Calculated properties

[PET-OMat-S (machine-learned potential)] GaAlAsP (Cm), under uniaxial strain of +3% in the [100] direction: atomic volume = 23 Å^3/atom
[r2SCAN] InGaTe₂ (I4/mcm): atomic volume = 31 Å^3/atom
[PET-OMAD-S+D3(BJ) (machine-learned potential)] ScInGaAlS₆ (R3), (11-20) plane strained biaxially by -1%: atomic volume = 19 Å^3/atom
[LDA] Ga₂NP (P3m1): atomic volume = 15 Å^3/atom
[PET-OMat-S (machine-learned potential)] Pt₂PdNiSi₄ (Pm), (001) plane strained biaxially by -1%: atomic volume = 14 Å^3/atom
[PBE] Co2NiSi6 (P-3m1), +1.2% biaxial strain in the (11-20) plane: atomic volume = 13 Å^3/atom
[PBEsol] La₂Lu₂N₃F₃ (Pm): atomic volume = 15 Å^3/atom
[SevenNet-0 (machine-learned potential)] ScAlO₃ (R32), ordered R3 structure with 29% unlike-atom pairs: atomic volume = 10 Å^3/atom [lab value: ScAlO3 (Pnma): volume = 9.30 Å³/atom (283 K, diffraction)]
[PET-OMat-S (machine-learned potential)] Ga₂InN₃ (R3), under uniaxial strain of -0.8% in the [0001] direction: atomic volume = 13 Å^3/atom
[PET-OMAD-S (machine-learned potential)] Sr4ScNbO8 (C2/m): atomic volume = 14 Å^3/atom
[SevenNet-0 (machine-learned potential)] KCrAs₂O₇ (C2), (001) plane strained biaxially by -3% (remark: doubtful: the cells may differ in a second way, such as a distortion that only some of them made, so their differences needn't come from the stated change): atomic volume = 19 Å^3/atom
[PBE] InGa2Al3Sb6 (P31m), -3.6% uniaxial strain along [0001]: atomic volume = 30 Å^3/atom
[PW91] InBSb₂ (R3m): atomic volume = 27 Å^3/atom
[PBE] Ti2Nb (P-3m1): atomic volume = 18 Å^3/atom
[r2SCAN] ZrVTi2Ge2Si6 (C2): atomic volume = 15 Å^3/atom
[PBE] Cd4HgZnS6 (Cm), at 4 GPa: atomic volume = 24 Å^3/atom